Calculated properties

Ti4CuAl (P4/mmm)
functional: EAM (force field)
V/N: 16.7 Å^3/atom

MnBeSeTe (P3m1), on the lattice of ZnBeSeTe
functional: DFT-HSE06
average nearest-neighbor distance ⟨dNN⟩: 2.376 Å
mean Mn-site bond distance (CN = 4): 2.570 Å

tantalum disulfide (P21/c, #14)
functional: MS0
density of states N(E) averaged over approximately EF ± 0.4 eV: 0.297 states/eV per atom

Mg2NY6 (Fm-3m, #225)
functional: PET-MAD-S 1.6 (machine-learned potential)
remark: without LO-TO splitting
highest optical phonon frequency at Γ: 392 cm-1

CdCu2GeSe2Te2 (C2, #5), ε_biax = -0.8% in the (010) plane
functional: GAM
V/N: 28.3 Å^3/atom

BeCu2Se3SiTe (P1, #1), P1 ordered phase, 50% dissimilar pairs
functional: DFT-r2SCAN
remark: doubtful: it includes the strain energy of another functional's geometry
E − E(P1 order, 67% unlike pairs): 113.5 meV atom⁻¹

B2Co3Zn2 (Cmmm, #65)
functional: DFT-PBEsol
remark: doubtful
unit-cell parameter b: 16.75 Å

Mn3NiPt4 (Cmmm, #65), +3.6% uniaxial deformation along [100]
functional: DFT-r2SCAN
density of states N(E) averaged over approximately EF ± 0.4 eV: 0.571 states/eV per atom
maximum site-projected spin moment: 3.928 Bohr magnetons

CsLaCdTe3 (Cmcm)
functional: PET-OMat-S (machine-learned potential)
V/N: 42.0 Å^3/atom
lab value: volume = 39.28 Å³/atom (293 K, diffraction)

AsC2SeSn4 (P-6m2, #187)
functional: PET-MAD-S 1.6 (machine-learned potential)
V/N: 18.7 Å^3/atom

CuHfPd (I4mm, #107), ε_biax = -1% in the (110) plane
functional: HISS
calculated Eg: 0.00 eV

Ba2MoO6Sc (Fm-3m, #225)
functional: MACE-MPA-0 (machine-learned potential)
lowest q = 0 optical phonon frequency ν_opt (minus sign if imaginary): -105.8 cm-1

MgNi4Si3Y2 (P-4m2, #115), ε_biax = +1.5% in the (110) plane
functional: revTPSS
density of states N(E) averaged over approximately EF ± 0.2 eV: 0.680 states/eV per atom

In5GaS8 (I-4)
functional: DFT-r2SCAN
calculated Eg: 0.00 eV

AsSbSc2 (R-3m, #166)
functional: DFT-PBEsol
calculated Eg: 0.00 eV

trirutile copper(II) tantalate, -3% uniaxial deformation along [110]
functional: DFT-r2SCAN
V/N: 11.3 Å^3/atom